Computed values

* orthorhombic RbGeH$_3$ (Pnma): r2SCAN+rVV10 volume 18 Å³ per atom
* antiperovskite Mg$_3$AsN (Pm$\bar{3}$m): DFT-r2SCAN theoretical min. direct gap 2.08 eV
* rhombohedral Fr$_2$CsTe$_2$ (R$\bar{3}$m): r2SCAN+rVV10 volume 52 Å³ per atom
* KC5F3 (P-3): r2SCAN+rVV10 volume 10 Å³ per atom
* tetragonal NaTlTe$_2$ (I$\bar{4}$2d): DFT-PBE D$_{calc}$ 4.82 g/cc, energy above the lowest-energy combination of other phases 79 meV atom⁻¹, cohesive energy E$_c$ 2.38 eV atom⁻¹
* BaPbTi2O6 (I4mm): DFT-r2SCAN incompressibility 88 GPa
* tetragonal KCuCoSe$_2$ (I$\bar{4}$m2): DFT-r2SCAN incompressibility 36 GPa
* LiTaNi2Sb2 (I-42d): DFT-r2SCAN D$_{calc}$ 8.79 g/cc, energy above the lowest-energy combination of other phases -80 meV atom⁻¹, cohesive energy E$_c$ 4.48 eV atom⁻¹
* orthorhombic TiGeSe$_3$ (Pnma): DFT-HSE06 theoretical min. direct gap 0.63 eV
* triclinic NbS$_2$IBr (P$\bar{1}$): r2SCAN+rVV10 ΔE$_f$ -0.9 eV atom⁻¹
* cubic Rb$_2$NiI$_6$ (Fm$\bar{3}$m): r2SCAN+rVV10 ΔE$_f$ -0.8 eV atom⁻¹
* orthorhombic Fe$_3$O$_2$Br$_5$ (Pmn2$_1$): r2SCAN+U+rVV10 largest atom-resolved magnetic moment 3.51 Bohr magnetons, magnetic polarization J 0.00 T, magnetic energy difference ΔE = E$_{other}$ − E$_{FM}$ (lowest-energy other order) -249 meV per magnetic atom
* monoclinic Cs$_2$InAlH$_6$ (C2/m): DFT-r2SCAN volume 22 Å³ per atom
* UPtAs (P3m1): DFT-r2SCAN volume 21 Å³ per atom
* cubic CoZrF6 (Fm-3m): DFT-PBE volume 17 Å³ per atom [expt.: volume 15.93 Å³/atom (diffraction)]
* monoclinic TlSnF$_3$ (Cm): DFT-PBEsol D$_{calc}$ 6.48 g/cc